formula & symmetry & theory & G [GPa] & E-modulus [GPa] & lab value \\
\hline
Ba₄Zr₃TeO₁₂ & No. 229 & DFT-r2SCAN & 88 & 222 & - \\
TiV2C & Cmcm & DFT-r2SCAN & 123 & 313 & - \\
Ca₄NdV₃O₁₃ & No. 147 & r2SCAN+U & 34 & 88 & - \\
Zn₂InGa₂As₃Te₂ & No. 44 & r2SCAN+rVV10 & 33 & 83 & - \\
KNi₂CoO₄ & No. 65 & r2SCAN+U+rVV10 & 103 & 260 & - \\
Sc₂ZrGe₃ & No. 62 & DFT-r2SCAN & 65 & 163 & - \\
Li₂Hf₃N₄ & No. 71 & DFT-r2SCAN & 125 & 306 & - \\
Ba3Sb2O8 & R-3m & DFT-r2SCAN & 30 & 79 & - \\
Pt₅Cu₂Si & No. 55 & DFT-r2SCAN & 56 & 157 & - \\
ZnIn₂GeN₄ & No. 81 & DFT-r2SCAN & 72 & 188 & - \\
Fe₂AsSe₃ & No. 14 & DFT-r2SCAN & 97 & 230 & - \\
Ag₈Ir₈O₂₇ & No. 115 & DFT-r2SCAN & 82 & 209 & - \\
Al₄GeO₈ & No. 14 & DFT-r2SCAN & 161 & 398 & - \\
Y₃O₂ & No. 164 & DFT-r2SCAN & 33 & 87 & - \\
BaNi3Co2O10 & C2/m & r2SCAN+U+rVV10 & 45 & 116 & - \\
Mg₅TeSe₃S & No. 166 & DFT-r2SCAN & 44 & 108 & - \\
Ca₈Ge₁₁MoO₃₂ & No. 5 & DFT-r2SCAN & 61 & 161 & - \\
Ni₅Ge₂Si₃ & No. 14 & DFT-r2SCAN & 79 & 204 & - \\
diaspore (AlO(OH)) & No. 62 & r2SCAN+rVV10 & 124 & 296 & shear modulus = 117.2 GPa (by Brillouin spectroscopy, on a single crystal) \\
Cu₃Sc₂AlO₆ & No. 182 & DFT-r2SCAN & 59 & 158 & - \\
(CH4)(S8) & P4/n & r2SCAN+D4 & 5 & 13 & - \\
Zr₂Si₃S & No. 63 & DFT-r2SCAN & 97 & 234 & - \\
MnFe₃Si₄ & No. 146 & DFT-r2SCAN & 115 & 292 & - \\
W₃CoGa₂C & No. 227 & DFT-PBEsol & 134 & 347 & - \\